Y3Ni3Ga8 [Immm] / r2SCAN / mean atomic volume: 16.9 A^3/atom
CuMg$_{2}$InS$_{4}$ [I-42m] / r2SCAN / mean atomic volume: 21.9 A^3/atom
Cs$_{2}$NaVO$_{4}$ [P2$_{1}$/m] / r2SCAN / mean atomic volume: 19.4 A^3/atom [measured: volume 20.14 Å³/atom (diffraction)]
cubic zirconia / r2SCAN / mean atomic volume: 11.0 A^3/atom [measured: volume 10.99 Å³/atom (diffraction)]
Zn$_{5}$SeS$_{4}$ [P3m1] / r2SCAN / mean atomic volume: 20.2 A^3/atom
TaVO4 [I41md] / r2SCAN / mean atomic volume: 11.0 A^3/atom
MoNi$_{4}$As$_{2}$ [P4$_{2}$/mnm] / r2SCAN / mean atomic volume: 12.4 A^3/atom
Sn2Te3 [R-3m] / vdW-DF3-opt2 / mean atomic volume: 31.5 A^3/atom
LiCa$_{2}$Ge$_{2}$ [C2/m] / r2SCAN / mean atomic volume: 22.9 A^3/atom
MnTi$_{2}$S$_{6}$ [C2/m] / r2SCAN / mean atomic volume: 20.4 A^3/atom
monocalcium aluminate [P2$_{1}$/m] / r2SCAN / mean atomic volume: 10.3 A^3/atom [measured: CaAl2O4 (P21/c): volume 12.73 Å³/atom (diffraction)]
Zr$_{2}$AlN MAX phase / r2SCAN / mean atomic volume: 16.4 A^3/atom
Ni$_{7}$AlAs$_{2}$ [I4/mmm] / r2SCAN / mean atomic volume: 12.3 A^3/atom
YAgO$_{2}$ [R-3m] / r2SCAN / mean atomic volume: 16.5 A^3/atom
LaPd$_{2}$Ga$_{3}$ [P6/mmm] / r2SCAN+rVV10 / mean atomic volume: 18.1 A^3/atom [measured: volume 18.29 Å³/atom (diffraction)]
Hf$_{6}$Zn$_{7}$ [R-3m] / r2SCAN / mean atomic volume: 17.2 A^3/atom
Ba$_{3}$SbBO$_{3}$ [P6$_{3}$/mmc] / r2SCAN / mean atomic volume: 24.8 A^3/atom
K$_{3}$Ca$_{2}$SbO$_{6}$ [C2/m] / r2SCAN / mean atomic volume: 15.1 A^3/atom
ceria (CeO2) [Fm-3m] / r2SCAN / mean atomic volume: 13.4 A^3/atom [measured: volume 13.18 Å³/atom (298 K, diffraction)]
Mg$_{3}$Rh$_{5}$B$_{2}$ [P4/mbm] / r2SCAN / mean atomic volume: 13.0 A^3/atom
Ti$_{4}$VGe$_{3}$ [I4/mcm] / r2SCAN / mean atomic volume: 15.4 A^3/atom
Ca$_{2}$Cu$_{2}$O$_{5}$ [Pna2$_{1}$] / r2SCAN+U+rVV10 / mean atomic volume: 12.6 A^3/atom
YZr$_{5}$N$_{6}$ [C2/m] / r2SCAN / mean atomic volume: 12.4 A^3/atom
Cd$_{3}$Se$_{2}$S [P3m1] / r2SCAN+rVV10 / mean atomic volume: 27.2 A^3/atom
AlTi$_{2}$V$_{2}$N$_{3}$ [P6$_{3}$/mmc] / r2SCAN / mean atomic volume: 10.8 A^3/atom
MnZnSb [P2$_{1}$/m] / r2SCAN / mean atomic volume: 18.9 A^3/atom
BaCd$_{2}$P$_{2}$ [P-3m1] / r2SCAN+rVV10 / mean atomic volume: 25.3 A^3/atom
CuFeO$_{3}$ [R-3] / HSE06 / mean atomic volume: 9.7 A^3/atom
BaMn$_{2}$Ru$_{4}$O$_{11}$ [C2/c] / r2SCAN / mean atomic volume: 11.3 A^3/atom
PrTiGe [P4/nmm] / r2SCAN / mean atomic volume: 23.1 A^3/atom [measured: volume 22.24 Å³/atom (diffraction)]
Ba$_{2}$CuS$_{3}$ [Immm] / r2SCAN / mean atomic volume: 27.2 A^3/atom
FeCo$_{3}$Ni$_{3}$ [R3m] / r2SCAN / mean atomic volume: 10.8 A^3/atom